r2SCAN run on ZrTa2C3 (P-3m1), N_C (site 2 of 4), 1 in 18 finished: cell length a = 3.209 Å, cell length c = 15.74 Å, average bond length at the dopant site (6 nearest neighbors) = 2.316 Å, change in cell volume per atom = -0.259 %
HSE06@PBE run on AlBNAs (R3m), (11-20)-oriented surface, 4.9 Å film (remark: doubtful: the step to a band edge, which was taken from another method's bands, may not hold here) finished: ionization potential = 5.3 eV
PBE0@PBE run on α-quartz SiO2 finished: calculated width of the largest electronic gap close to EF = 8.470 eV, calculated energy of the lowest unoccupied state relative to the highest occupied state = 8.470 eV; vs lab value: band gap = 9.0 eV (quartz, approximate)
PBEsol run on AlSb (F-43m) finished: volume = 29 Å³/atom; vs lab value: volume = 28.86 Å³/atom (diffraction)
r2SCAN run on B1 HfC finished: cell length a = 4.640 Å, crystal density = 12.66 g/cm3, mean NN distance = 2.320 Å, mean interatomic distance between hafnium and its 6 nearest neighbouring atoms = 2.320 Å; vs lab value: a = 4.64 Å, density = 12.6 g/cm³ (298 K)
PBE run on AlCu (Pmmn), (001)-oriented surface, 5.2 Å film finished: D(E) averaged from about 0.2 eV below to about 0.2 eV above EF = 0.333 states/eV per atom
PBE run on HgS (P3221), Bi_S, 1 in 12 (remark: doubtful) finished: calculated width of the largest electronic gap close to EF = 0.607 eV, calculated energy of the lowest unoccupied state relative to the highest occupied state = 0.232 eV; vs lab value: undoped HgS (α (cinnabar, hexagonal), P3121): band gap = 2.0 eV
LDA run on TaW, film, in (100) orientation,, about 10 Å thick, with Mo for the outermost Ta (remark: doubtful) finished: D(E) averaged from about 0.2 eV below to about 0.2 eV above EF = 1.464 states/eV per atom